Computed values

| Compound | Symmetry | Case | Method | Remark | Result | measured |
|---|---|---|---|---|---|---|
| TiSeTe | P-6m2 | substitutional Sb on the Te site, 1/8 substitution | rev-vdW-DF2 | - | lattice parameter a 3.538 angstrom; c 13.32 angstrom; mean distance between the dopant and its 3 nearest neighbours 2.921 angstrom; change in average atomic volume -1.352 % | - |
| RuSeTe(100) surface | Pmn2_1 | 7.9 Å thick film | PBE | - | electron work function 4.8 eV | - |
| LiTiO2 | - | (001) film, ~8 Å thick, outermost Ti replaced by In | r²SCAN | - | DOS within ~0.2 eV of EF 0.219 states/eV per atom | - |
| Y3ScO6 | P3m1 | substitutional F on the O site (next to 4 Y), 1/18 substitution | HSEsol | doubtful | total magnetic moment per cell 0.000 Bohr magnetons; largest on-site spin moment 0.000 Bohr magnetons | - |
| Al2NP | R3m | with +0.75% equibiaxial strain parallel to (0001) in the ordered crystal's frame | r²SCAN | - | calculated electronic gap between occupied and empty levels 0.000 eV | - |
| CoNiAs2(11-20) surface | P-3m1 | 5.4 Å thick film | PBE | - | surface energy γ 1.1 J m⁻² | - |
| ZnTiAs2S8 | C2 | sheet, 1-layer | rev-vdW-DF2 | - | conduction band minimum below the vacuum level 5.7 eV | - |
| Cs2PdPt2Se4 | Fmmm | (110) surface, 5.7 Å film | PET-OMat-S (machine-learned potential) | doubtful: the cells may differ in a second way, such as a distortion that only some of them made, so their differences needn't come from the stated change | surface energy γ 0.6 J m⁻² | - |
| GaAlS3 | P-1 | neutral Ga monovacancy, 30-atom simulation cell, with respect to the elemental phases | PBE | - | energy of formation 3.7 eV | - |
| scheelite-type ZrSiO4(001) surface | - | 10.5 Å thick film | HSE06@PBE | - | calculated minimum vertical band gap 6.316 eV | - |
| HfZrS3Se | P3m1 | neutral O at an interstitial site, 24-atom simulation cell, with respect to the elemental phases | PBE+D3(BJ) | - | energy of formation -1.3 eV | - |
| Al5P2As3 | Imm2 | neutral P-on-As antisite (site 1 of 2), 30-atom cell, from the pure elements | PBE+D3 | doubtful: it includes the strain energy of another functional's geometry | energy of formation -0.3 eV | - |
| Ga3AlAs4 | Amm2 | neutral As on the Ga site (site 1 of 2), periodic cell with 32 atoms | PBE | - | mean outward NN displacement Δr around the defect 0.117 angstrom; maximum host-atom displacement Δr_max 0.152 angstrom | - |
| TiVO4(100) surface | Pmn2_1 | 8.7 Å thick film | PBE | - | ⟨dNN⟩ 1.792 angstrom; separation of the film's two opposite outermost atomic planes 7.582 angstrom; separation of the closest pair of atoms 1.749 angstrom | - |
| VTaO4 | Pmma | - | PBEsol | - | mean atomic volume 18 Å³ per atom | - |
| HfTiO4 | Pmc21 | (110) surface, 7.1 Å film | PET-OMAD-S (machine-learned potential) | - | surface energy γ 0.5 J m⁻² | - |
| α-NaFeO2-type SrHfN2(11-20) surface | - | 6.6 Å thick film | HSE06@PBE | - | conduction band minimum below the vacuum level 1.5 eV | - |
| AlGaN2 | P3m1 | - | PET-OMat-S (machine-learned potential) | doubtful: the cell and its end members may not have kept one structure | AlN–GaN mixing energy (P63mc endmembers as reference) 7.972 meV per atom | - |
| bcc In(001) surface | - | 9.3 Å thick film | LDA+SOC | - | electron work function 4.1 eV | In (I4/mmm): work function 4.12 eV |
| TiPd2Te4Se2 | P3m1 | sheet, 1 layer | PBE | doubtful: it includes the strain energy of another functional's geometry | formation energy -0.4 eV atom⁻¹ | - |
| Sr4Pt3AuAs4 | Pmm2 | neutral Pt vacancy (site 2 of 3), 24-atom cell | PBEsol | doubtful | DOS within ~0.4 eV of EF 0.401 states/eV per atom | - |
| rock-salt InN | - | - | PBE+D3 | - | DOS within ~0.4 eV of EF 0.031 states/eV per atom | - |
| CuCr4FeS8 | F-43m | - | r²SCAN | not the ground state | DOS within ~0.4 eV of EF 0.420 states/eV per atom; spin polarization around the Fermi energy 5.05 %; largest on-site spin moment 3.390 Bohr magnetons | ordered moment 3.06 μB (powder, for Fe, neutron diffraction) |
| LiAu3(111) surface | Pm-3m | 4.6 Å thick film | RPBE+D3 | doubtful: it includes the strain energy of another functional's geometry | surface energy γ 1.3 J m⁻² | - |